Computed values

compound & experiment & functional & cell volume per atom [Å³/atom] \\
\hline
cotunnite-type F2Pb & volume 15.91 Å³/atom (diffraction) & MACE-MPA-0 (machine-learned potential) & 17 \\